Simulation summary

Calculations on Ni2PbBi (#38) with PBE yield an enthalpy of formation of 0.09 eV/atom.
With PBEsol, we obtain for Si2GeSn (#156) ([0001] axis strained by +1.5%, remaining dimensions unchanged) a near-Fermi-level density of states (DOS, window half-width ≈ 0.2 eV) of 0.101 states/eV per atom.
With PBE, we obtain for CdZnSeTe (#156) (ε_[1-100] = -4.5%, uniaxial) a calculated direct gap Eg,dir of 0.500 eV.
Calculations on BaLi2SnSe4 (#121) with PBE yield a crystal density of 4.362 g/cm³, an average nearest-neighbor distance of 2.685 Å, a lattice parameter a of 7.163 Å, a cell length c of 8.693 Å and a mean bond length between the Li site and its 2 nearest neighbours of 2.659 Å. Experiment gives BaLi2SnSe4 (I-42m) a = 7.12, c = 8.45 Å (tetragonal).
Calculations on GeSnS2 (#99) (at 2 GPa) with rev-vdW-DF2 yield a V/N of 21.9 A^3/atom.
Calculations on Sr2TiSnO6 (#25) (lattice fixed to that of Ba2TiSnO6) with r2SCAN (remark: doubtful) yield an electron band mass of 0.42 m0.
With PBE, we obtain for TaNbCN (#25) (ε_[010] = -2%, uniaxial) a distance from nitrogen to the furthest atom in its first coordination sphere of 2.257 Å and an avg. transverse strain εT of 0.327 %.
Calculations on AlGa3P4 (#215) ((001) plane strained biaxially by -2.4%) with r2SCAN yield a V/N of 20.0 A^3/atom.
With PBE, we obtain for Mg2Sn2STe3 (#47) ((001) plane strained biaxially by +4.5%, remaining dimensions unchanged) a calculated E_gap of 0.00 eV.
With optB88-vdW, we obtain for WP2 (#12) (ε_[001] = +3%, uniaxial) a near-Fermi-level density of states (DOS, window half-width ≈ 0.2 eV) of 0.232 states/eV per atom.
Calculations on a sheet of MgI2 with HSE06 yield a calculated E_gap of 4.88 eV.
With GW (G₀W₀@PBE), we obtain for zinc-blende SiSn a calculated direct gap Eg,dir of 0.935 eV.
Calculations on TiSiO4 (#65) with r2SCAN yield an electron band mass of 0.90 m0.
Calculations on Ag2CuSn (#6) with LDA yield a near-Fermi-level density of states (DOS, window half-width ≈ 0.2 eV) of 0.291 states/eV per atom.
Calculations on MnPtSe2 (#164) with LDA (VWN) yield a magnetization M of 0.00 Bohr magnetons per atom.
With PET-OMAD-S (machine-learned potential), we obtain for Ta2NbN3 (P-6) an arithmetic mean of the Voigt and Reuss shear moduli of 167.6 GPa, a Hill-averaged Young's modulus of 420.2 GPa, a second-order elastic constant C11 of 467.0 GPa, a second-order elastic constant C12 of 209.8 GPa, a second-order elastic constant C13 of 151.8 GPa and a second-order elastic constant C33 of 602.7 GPa.
With SevenNet-l3i5 (machine-learned potential), we obtain for BeCu3O4 (#156) a B0 of 152 GPa.
With PBE, we obtain for SnSi2Ge3 (#9) ((001) plane strained biaxially by +1.5%, remaining dimensions unchanged) (remark: doubtful: the gap is so narrow that the bands may be crossed or inverted) a calculated direct gap Eg,dir of 0.117 eV.
Calculations on Si8C7Ge (#156) (at 1 GPa) with r2SCAN yield a near-Fermi-level density of states (DOS, window half-width ≈ 0.4 eV) of 0.095 states/eV per atom.
With HSE06@PBE, we obtain for AlBNP (#156) a calculated direct gap Eg,dir of 2.168 eV.
With PBEsol, we obtain for purple plague (AuAl2) (#225) (ε_[111] = +1%, uniaxial) a V/N of 18.1 A^3/atom. Experimentally, unstrained AuAl2 (Fm-3m) has a volume of 18.00 Å³/atom (diffraction).
Calculations on NaAgTe (#129) with LDA yield a θD from the mean sound velocity of 176.7 K.
With PBEsol, we obtain for a sheet of ZnGeSe2 (on the lattice of CdGeSe2) (remark: doubtful) a VBM depth below vacuum of 6.11 eV.
With LDA, we obtain for Li2TiWF12 (#166) ((0001) plane strained biaxially by +3%) a calculated direct gap Eg,dir of 2.723 eV.